First-principles data

Bi2Se3, sheet; DFT-HSE06; calculated E<sub>g</sub> 1.48 eV
CrPtAs (space group P-62m); DFT (LDA) (remark: doubtful); DOS near E<sub>F</sub> (about ±0.2 eV) 0.285 states/eV per atom; spin polarization around the Fermi energy 24.74 %
Pb<sub>3</sub>Zn<sub>3</sub>TeS<sub>2</sub>Se<sub>3</sub> (space group P31m); DFT-PBE; mean atomic volume 30.2 Å3/atom
Mo<sub>2</sub>N (space group R-3m), +2.25% shear strain between [0001] and [1-100]; PET-OMAD-S (machine-learned potential); total energy per atom referenced to zero strain 3.565 meV per atom; τ<sub>shear</sub> 4.285 GPa
jadeite (NaAlSi<sub>2</sub>O<sub>6</sub>) (space group C2/c), -0.75% biaxial strain in the (001) plane; HSE06@PBE; calculated direct gap E<sub>g</sub>,dir 7.551 eV
GeSi<sub>3</sub>O<sub>8</sub> (space group P2/m), -0.8% uniaxial strain along [100]; DFT-PBEsol; a-axis length 4.213 angstrom; lattice constant b 2.737 angstrom; c lattice constant 8.549 angstrom; density ρ 4.799 g/cm3; average nearest-neighbor distance 1.791 angstrom; shortest center-to-vertex distance in the Ge coordination polyhedron 1.843 angstrom
In<sub>3</sub>Ga<sub>2</sub>P<sub>3</sub>As<sub>2</sub> (space group R3m), at 3 GPa; r2SCAN+D4; calculated E<sub>g</sub> 0.71 eV
CdBi<sub>2</sub> (space group I4<sub>1</sub>22); PET-OMAD-S (machine-learned potential) (remark: without LO-TO splitting); ω<sub>max</sub>(Γ) 128 cm-1
CdMg<sub>3</sub>Sn<sub>2</sub>O<sub>8</sub> (space group Imm2); DFT-PBEsol; density ρ 5.356 g/cm3; average nearest-neighbor distance 2.058 angstrom; a-axis length 6.144 angstrom; lattice constant b 6.327 angstrom; c lattice constant 8.784 angstrom; average distance from the Mg site to the atoms in its nearest-neighbour shell 2.095 angstrom
Mn3Cd3O8 (space group C2/m), -0.75% uniaxial strain along [010]; MACE-MPA-0 (machine-learned potential); total energy per atom referenced to zero strain 0.238 meV per atom; uniaxial stress (tension positive) -0.802 GPa
cubic perovskite SrRuO<sub>3</sub>; DFT-r2SCAN; mean atomic volume 12.3 Å3/atom; vs measured: SrRuO3 (Pnma): volume 12.08 Å³/atom (diffraction)
BaPb (space group Cmcm); DFT-PBE; DOS near E<sub>F</sub> (about ±0.2 eV) 0.413 states/eV per atom
CdHgSe2 (space group P3m1), -4.5% biaxial strain in the (11-20) plane, other dimensions held; PET-MAD-S 1.6 (machine-learned potential); total energy per atom referenced to zero strain 42.18 meV per atom; mean biaxial stress (tension positive) -5.341 GPa
Os<sub>2</sub>B<sub>3</sub>C (space group Pmn2<sub>1</sub>); DFT-PBE; DOS near E<sub>F</sub> (about ±0.4 eV) 0.375 states/eV per atom
CsNiInF<sub>6</sub> (space group Imma); PBE+U; mean atomic volume 17.7 Å3/atom
Nb<sub>4</sub>AlSiC<sub>2</sub> (space group Pm), at 20 GPa; DFT (LDA); DOS near E<sub>F</sub> (about ±0.2 eV) 0.372 states/eV per atom